First-principles data

According to rev-vdW-DF2, rhombohedral C7GePb6 (R3m, #160) has a DOS within ~0.4 eV of EF of 0.345 states/eV per atom.

At the r2SCAN level, tetragonal molybdenum digermanide ([100]–[001] shear strain: +2.4%) shows a DOS within ~0.2 eV of EF of 0.162 states/eV per atom, a mean carrier speed at the Fermi energy of 4.196 10⁵ m/s, an E_strained − E_unstrained of 4.341 meV/atom and a shear stress τ of 3.851 GPa.

According to PBEsol, orthorhombic BFeNi (Fmmm, #69) ((100)-plane biaxial strain: -1%) has a DOS within ~0.2 eV of EF of 0.804 states/eV per atom, a near-EF spin polarization of -13.39 %, a largest local magnetic moment (spin contribution) of 1.630 μ_B, an E_strained − E_unstrained of 2.767 meV/atom and a mean in-plane stress (negative in compression) of -4.635 GPa.

According to PBE, trigonal ordered Ge0.125Si0.875C (P3m1, #156) (remark: doubtful: it includes the strain energy of another functional's geometry) has a formation energy of -0.17 eV/atom.

According to r2SCAN, trigonal Cd7HgS6Te2 (P3m1, #156) (+2% (0001) biaxial strain, out-of-plane dimension fixed) (remark: doubtful: so small a gap may close between the k-points) has a calculated E_gap of 0.03 eV.

According to PET-MAD-S 1.6 (machine-learned potential), trigonal ordered Sn0.4375Ge0.125Si0.4375 (P3m1, #156) has a bulk elastic modulus of 58 GPa.

At the PBE level, rhombohedral BiLi2O6P (R3, #146) (remark: doubtful: it includes the strain energy of another functional's geometry) shows a formation energy of -1.59 eV/atom.

At the PBEsol level, Zn2Sb (P4/nmm) (on the lattice of Cu2Sb) shows a DOS within ~0.2 eV of EF of 0.333 states/eV per atom.

According to HSE06, zinc-blende BP (F-43m) has a calculated direct band gap of 4.368 eV. In the lab, BP (F-43m) shows a smallest direct gap of 4.25 eV (film, photo- and electroreflectance).

According to r2SCAN, Al (Fm-3m) has a bulk elastic modulus of 93 GPa. Experimentally, it has a bulk modulus of 75 GPa (pure, soft).

At the PET-MAD-S 1.6 (machine-learned potential) level, monoclinic Co2CuGaO4 (C2/m, #12) shows a min. optical phonon freq. at Γ (imag. as negative) of -51.47 1/cm.

According to PBEsol, rhombohedral ordered AlAs0.5Sb0.5 (R3m, #160) (cell parameters taken from Ga2AsSb) has an average nearest-neighbor distance of 2.515 Å and a mean Al-site bond distance (CN = 4) of 2.555 Å.

At the LDA level, orthorhombic Al2GaN3 (Immm, #71) (+1.6% [100] uniaxial strain) (remark: doubtful) shows a directionally averaged hole effective mass (harmonic mean) of 0.703 m_0.

According to HSE06, rhombohedral Fe3Mn3O8 (R-3m, #166) (remark: not the ground state) has a largest local magnetic moment (spin contribution) of 4.006 μ_B.

At the PBE+D3(BJ) level, hexagonal NbScSe4 (P-6m2, #187) shows a calculated E_gap of 0.00 eV.

According to PBE0@PBE, orthorhombic hafnium nitride bromide (Pmmn, #59) (pressure: 4 GPa) has a calculated direct band gap of 3.965 eV.

At the PET-OMat-S (machine-learned potential) level, monoclinic Cu5MgS6 (Cm, #8) (remark: without LO-TO splitting) shows a highest-frequency Γ mode without LO–TO splitting of 349 1/cm.

At the PBEsol level, monoclinic La2LuO6Y (Pm, #6) shows a formation energy of -3.70 eV/atom.

According to SCAN, TiTaSi2 (Pmmm) (on the lattice of TiVSi2) has a DOS within ~0.2 eV of EF of 0.470 states/eV per atom and a mean carrier speed at the Fermi energy of 5.888 10⁵ m/s.

At the TPSS level, tetragonal S5SnW (I4mm, #107) shows a DOS at the Fermi level of 0.454 states/eV per atom.

At the PBE0 level, trigonal BrCl2K3 (P-3m1, #164) (+2% (0001) biaxial strain, out-of-plane dimension fixed) shows a calculated direct band gap of 6.602 eV.

At the PBE level, hexagonal AlAs3La2 (P-6m2, #187) (pressure: 0.5 GPa) shows a DOS within ~0.2 eV of EF of 0.438 states/eV per atom.

At the r2SCAN level, hexagonal ordered Ni2Ge0.5Si0.5 (P-6m2, #187) shows a DOS within ~0.2 eV of EF of 0.563 states/eV per atom.

According to PBEsol, CInTi2 MAX phase (pressure: 12 GPa) has a DOS within ~0.2 eV of EF of 0.293 states/eV per atom.

At the PET-MAD-S 1.6 (machine-learned potential) level, orthorhombic S2SiTi (Pmm2, #25) (remark: doubtful: it includes the strain energy of another functional's geometry) shows a formation energy of -0.73 eV/atom.

At the PBE level, orthorhombic O8Si3Ti (Immm, #71) shows a unit-cell parameter a of 5.546 Å, a lattice parameter b of 6.086 Å, a c of 6.200 Å, a mass per unit volume of 4.128 g/cm^3 and an average nearest-neighbor distance of 1.797 Å.

At the r2SCAN level, hexagonal CaGeHgSb2 (P-6m2, #187) ((0001)-plane biaxial strain: -1.6%) shows a unit-cell parameter a of 4.475 Å, a c of 18.00 Å, a mass per unit volume of 5.924 g/cm^3, an average nearest-neighbor distance of 2.875 Å, a shortest Hg–neighbor distance in the first coordination shell of 2.773 Å and a maximum first-shell Hg–neighbour separation r_max of 2.844 Å.

According to LDA, orthorhombic Ca2O6ScTa (Pmm2, #25) (remark: doubtful) has a directionally averaged hole effective mass (harmonic mean) of 1.443 m_0.

According to PET-OMat-S (machine-learned potential), tetragonal zinc indium telluride (I-4, #82) (pressure: 1.5 GPa) has a volume per atom of 33.4 A^3/atom.

At the PET-MAD-S 1.6 (machine-learned potential) level, tetragonal ordered GaSb0.8As0.2 (I-4m2, #119) shows a bulk elastic modulus of 52 GPa.

According to PBE, trigonal copper indium ditelluride (P3m1, #156) has an average nearest-neighbor distance of 2.668 Å, a unit-cell parameter a of 4.422 Å, a c of 7.337 Å and a mean Te-site bond distance (CN = 4) of 2.746 Å.

At the HSE06@PBE level, spinel ZnIn2O4 (Fd-3m) (+1.2% uniaxial strain along [001]) shows a calculated E_gap of 2.60 eV.